Simulation summary

Within DFT (PBEsol), CsCl-type cobalt monosilicide is found to have a maximum spin magnetic moment on a single atom of 0.517 Bohr magnetons.
Within HSE06 hybrid DFT, VW₂TiO₈ [Cm, no. 8] is found to have a maximum spin magnetic moment on a single atom of 1.375 Bohr magnetons.
A nanosheet of CrVCl₆ was studied in DFT (PBE), where its maximum spin magnetic moment on a single atom equals 2.714 Bohr magnetons and its in-plane ⟨Y_2D⟩ equals 29.21 N/m.
A sheet of MgFeClI3 was studied in DFT (PBE), where its maximum spin magnetic moment on a single atom equals 3.423 Bohr magnetons.
Within HSE06 hybrid DFT, a Pb_In center (site 1 of 2) in In₂CuAgTe₄ [I4̄, no. 82] (substituted fraction x = 1/8) is found to have a maximum spin magnetic moment on a single atom of 0.096 Bohr magnetons.
Within LDA+U, MnO (manganese monoxide) [R3̄m, no. 166] is found to have a maximum spin magnetic moment on a single atom of 4.167 Bohr magnetons. Experimentally, MnO (R-3m) has an ordered moment of 4.45 μB (AF rB1 (rhombohedrally distorted B1), for Mn).
A Sb_Sn center in a sheet of MoSnHfS₆ (substituted fraction x = 1/4) was studied in DFT (PBE) (remark: doubtful), where its maximum spin magnetic moment on a single atom equals 0.746 Bohr magnetons.
Within DFT (PBE), a Be_Co⁰ center in B2 CoBe (32-atom supercell) is found to have a maximum spin magnetic moment on a single atom of 0.517 Bohr magnetons.
Within DFT (PBE), MnLi₂F₄ [Cmmm, no. 65] is found to have a maximum spin magnetic moment on a single atom of 4.919 Bohr magnetons.
Fe₂P₂S₃Se₃ [Cm, no. 8] was studied in HSE06 hybrid DFT, where its maximum spin magnetic moment on a single atom equals 3.551 Bohr magnetons.
A neutral Pb vacancy in rock-salt PbSe [Fm-3m] (32-atom cell) was studied in DFT (PBEsol), where its maximum spin magnetic moment on a single atom equals 0.000 Bohr magnetons.
Within DFT (PBEsol), a (112̄0) slab of HgMnSSe [P3m1, no. 156] (8.3-Å-thick slab) is found to have a maximum spin magnetic moment on a single atom of 3.999 Bohr magnetons.
Within DFT (PBEsol), MnMg₃Te₄ [P4̄m2, no. 115] is found to have a maximum spin magnetic moment on a single atom of 4.493 Bohr magnetons.
NiO [R-3m] was studied in PW91, where its maximum spin magnetic moment on a single atom equals 1.352 Bohr magnetons. As measured, it has an ordered moment of 2 μB (rhombohedral, for Ni, neutron diffraction).
An As_S center (site 2 of 3) in Sr₂Na₂CS [P6̄, no. 174] (substituted fraction x = 1/6) was studied in RPBE+D3, where its maximum spin magnetic moment on a single atom equals 0.089 Bohr magnetons.
A (0001) slab of GdCl₃ (gadolinium(III) chloride) [P6₃/m, no. 176] (6.1-Å-thick slab) was studied in revPBE, where its maximum spin magnetic moment on a single atom equals 7.074 Bohr magnetons.
Zn substituting for Al in V3Al [Pm-3n] (1 in 8) was studied in TPSS, where its maximum spin magnetic moment on a single atom equals 0.195 Bohr magnetons.
MnNa₃CAsO₇ [P2₁/m, no. 11] was studied in DFT (PBE), where its maximum spin magnetic moment on a single atom equals 4.831 Bohr magnetons.
CuCrS₂ (copper chromium disulfide) [R3m, no. 160] was studied in DFT (PBEsol), where its maximum spin magnetic moment on a single atom equals 2.815 Bohr magnetons. In experiments on it, the ordered moment is 2.37 μB (for Cr, by neutron diffraction).
A nanosheet of Fe₂AsI [P4mm, no. 99] (layer number N = 1) was studied in HSEsol, where its maximum spin magnetic moment on a single atom equals 3.178 Bohr magnetons.
Within WC, alpha′-CoFe is found to have a maximum spin magnetic moment on a single atom of 2.829 Bohr magnetons. In the lab, CoFe (Pm-3m) shows an ordered moment of 2.9 μB (for Fe, ordered alloy, neutron diffraction and magnetometer).
Within DFT (PBE), a N_O center (2-fold site) in TiO₂ (titania) [Pnma, no. 62] (substituted fraction x = 1/16) is found to have a maximum spin magnetic moment on a single atom of 0.558 Bohr magnetons.
A Cs_Ba center in double perovskite OsNaBa₂O₆ (substituted fraction x = 1/8) was studied in HSE06 hybrid DFT, where its maximum spin magnetic moment on a single atom equals 0.330 Bohr magnetons.
Within HSE06 hybrid DFT, TiVO4 [I-4m2] is found to have a maximum spin magnetic moment on a single atom of 0.816 Bohr magnetons.
A V_N⁰ center (site 4 of 6) in Al₂Ga₃InN₆ [P3m1, no. 156] (36-atom supercell) was studied in PW91, where its maximum spin magnetic moment on a single atom equals 0.054 Bohr magnetons.
Within DFT (PBEsol), a (100) slab of Pd₂EuSi₂ [I4/mmm, no. 139] (4.2-Å-thick slab) is found to have a maximum spin magnetic moment on a single atom of 6.573 Bohr magnetons.
A nanosheet of FeCrO₄ (ferrous chromate) was studied in DFT (PBEsol), where its maximum spin magnetic moment on a single atom equals 1.943 Bohr magnetons.
Within DFT (PBE), ZnCo₂MnF₈ [Pm, no. 6] is found to have a maximum spin magnetic moment on a single atom of 4.478 Bohr magnetons and a ΔH_mix relative to Co₃ZnF₈ (P2/m) and Mn₃ZnF₈ (P2/m) of 2.443 meV atom⁻¹.
Within rSCAN, a Pb_Bi center in Bi₂Si₃O₉ [P6₃/m, no. 176] (substituted fraction x = 1/4) is found to have a maximum spin magnetic moment on a single atom of 0.234 Bohr magnetons.
Within DFT-LDA, FePS₃ (iron thiophosphate) [C2/m, no. 12] (remark: doubtful: the moment doesn't fit the electron count, so bands are partly filled on this k-mesh) is found to have a maximum spin magnetic moment on a single atom of 2.865 Bohr magnetons. As measured, it has an ordered moment of 4.52 μB (monoclinic layered, single crystal, for Fe, 2 K, single-crystal neutron diffraction).
Within PBE+D3(BJ), MoVS₂Te₂ [P6̄m2, no. 187] is found to have a maximum spin magnetic moment on a single atom of 0.456 Bohr magnetons.
Within r2SCAN meta-GGA, NaCoF4 [Cmmm] is found to have a maximum spin magnetic moment on a single atom of 3.224 Bohr magnetons.